Al<sub>3</sub>Ni<sub>9</sub>C [#123]
functional: PBE
formation energy: -0.35 eV/atom

B2 CdAu [#221]
functional: PET-MAD-S 1.6 (machine-learned potential)
volume: 18.8 Å³/atom
lab value: volume 18.30 Å³/atom (diffraction)